Computed values

[r2SCAN meta-GGA] Sn2Zr5N4 (No. 164): V/N = 15.7 Å³/atom
[r2SCAN meta-GGA] Ru36LuLa11Si23C (No. 38): net magnetization = 0.00 μB per atom
[r2SCAN meta-GGA] HfNi4Cu (R3m): density = 10.82 g/cc, energy above the convex hull of competing phases = 76 meV per atom, cohesive energy E_c = 5.08 eV/atom, DOS at the Fermi level = 0.67 per eV per atom
[r²SCAN+U+rVV10] CuPd(HCO3)(NO3)3 (P-1), (001) surface: surface formation energy = 0.17 J m-2
[r2SCAN meta-GGA] PtUGe (No. 160): V/N = 22.5 Å³/atom [measured: PtUGe (Imm2): volume 19.49 Å³/atom (diffraction)]
[r2SCAN meta-GGA] AlGa4LuLa2O12 (No. 142): V/N = 12.1 Å³/atom
[r2SCAN meta-GGA] Al3Cu2Er (No. 191) (remark: 4f levels left out): theoretical bandgap energy = 0.00 eV
[r2SCAN meta-GGA] SrO2 (No. 71): V/N = 15.2 Å³/atom [measured: SrO2 (I4/mmm): volume 13.76 Å³/atom (diffraction)]
[r2SCAN meta-GGA] Cr16AuBi3Ag3NaO56 (No. 79): density = 4.08 g/cc, cohesive energy E_c = 4.51 eV/atom
[r²SCAN+rVV10] ordered Hg0.25Cd0.75S (No. 215): theoretical bandgap energy = 1.03 eV
[HSE06 hybrid DFT] Al4ScY3O12 (No. 6): theoretical bandgap energy = 6.56 eV
[r2SCAN meta-GGA] TaLiTeO6 (No. 163): net magnetization = 0.00 μB per atom
[r2SCAN meta-GGA] Li3N (No. 176): incompressibility = 49 GPa
[r2SCAN meta-GGA] TaScGe (No. 62): elastic shear modulus = 65 GPa, E = 167 GPa
[r2SCAN meta-GGA] Nb2O3 (No. 15): net magnetization = 0.00 μB per atom
[r²SCAN+rVV10] Hf23N24 (R-3m): formation energy = -1.97 eV/atom